Simulation summary

V4GaC3 (P63/mmc), interstitial He by r2SCAN → binding energy of one added He atom -3.96 eV, volume that one added He atom takes up 7.6 Å³, change of the cell's net moment with one He atom added 0.00 μB
BiInTe2(21-34) (R-3m, no. 166) by r2SCAN+rVV10 → surface energy 0.42 J/m²
Ga3N3OZn (P1, no. 1) by r2SCAN → computed band gap 1.68 eV
MAX-phase CGaMo2 by PBEsol → shear modulus 106 GPa, Young's modulus 272 GPa
Cu16Fe7InSe32Sn8 (I-42m, no. 121) by HSE06 → computed band gap 0.00 eV
AlAsGaP (I212121, no. 24) by DD-RSH-CAM with spin-orbit coupling → computed band gap 2.18 eV
B8O23PoSb8Sr24 (Amm2, no. 38) by r2SCAN → energy of formation -2.45 eV per atom
Ag3BiSe3 (R3c, no. 161) by r2SCAN with spin-orbit coupling → band gap with spin-orbit coupling in r2SCAN 0.33 eV
GeMg2Pt5(221) (Cmmm, no. 65) by r2SCAN → adsorption energy of whole H2O in r2SCAN -0.85 eV
NaClO4·2H2O (P-1, no. 2) by HSE06 → computed least direct gap 7.67 eV
BaNd2NiO5 (Immm, no. 71) by r2SCAN → density 7.03 g/cm³, energy above competing phases -4 meV/atom
Ga3GeSr2 (Fmmm, no. 69) by r2SCAN → net moment 0.00 μB per atom
FeIn(BO3)2 (R-3), (10-14) surface by r2SCAN+U → surface energy 0.88 J/m²
Ga31HoO48(210) (P1, no. 1) by r2SCAN → surface energy 1.34 J/m²
Ta4MoC4 (P3m1), (10-13) surface by r2SCAN → surface energy 1.84 J/m²
Hf3O12SnSr4 (P-1, no. 2) by a fit to the RPA's screening (on r2SCAN's bands) → inverse range of the screening 1.43 Å⁻¹
ZrRhSb (F-43m) by HSE06 → computed band gap 1.54 eV
Ge3NiSr2(10-11) (P6/mmm, no. 191), without spin polarization by r2SCAN → work function 2.76 eV
Ca3Co4Ge4 (I-43m, no. 217) by r2SCAN → bulk modulus 82 GPa
MgZn3Te4 (I-42m) by HSE06 → computed least direct gap 2.46 eV, computed band gap with spin-orbit coupling 2.16 eV [measured: MgZn3Te4 (alloy, F-43m): band gap 2.4 eV (UV-vis-NIR transmittance)]
Ba3Lu2O6 (I4/mmm) by a fit to the RPA's screening (on r2SCAN's bands) → inverse range of the screening 1.37 Å⁻¹
dolomite (C2CaMgO6) by r2SCAN+U → shear modulus 48 GPa, Young's modulus 123 GPa [measured: shear modulus 45 GPa (dolomite, isotropic polycrystal average), Young's modulus 116.6 GPa (dolomite)]
La7Nb24O72Tl (Cm, no. 8) by r2SCAN → computed band gap 2.19 eV
Mo2AlGe3 (P1), (1-10) surface by r2SCAN → surface energy 1.82 J/m²
GeSb2Te4 (R-3m, no. 166) by HSE06+D3 → computed band gap 0.18 eV
monoclinic InVO4 (C2/m) by r2SCAN → shear modulus 41 GPa, Young's modulus 113 GPa
DyLiO8W2 (P2/c, no. 13) by r2SCAN+rVV10 → density 7.74 g/cm³, energy above competing phases -21 meV/atom
BiInSn4 (C2/m, no. 12) by r2SCAN+rVV10 → density 8.00 g/cm³, energy above competing phases 161 meV/atom, cohesive energy 3.03 eV/atom, states at Fermi level 0.49 per eV per atom
Hf5N6Sc (C2/m, no. 12), Cl_{i} by r2SCAN → change of the cell's net moment with one Cl atom added 0.00 μB
O13Ti7 (P-1, no. 2) by r2SCAN → density 4.29 g/cm³, energy above competing phases 2 meV/atom, cohesive energy 6.78 eV/atom, states at Fermi level 0.22 per eV per atom [measured: cohesive energy 6.5599 eV per atom (triclinic, 0 K)]
SrPbBr2F2 (P4mm) by HSE06 → net moment 0.00 μB per atom
Sc5Te (P4/mmm, no. 123) by r2SCAN+rVV10 → bulk modulus 65 GPa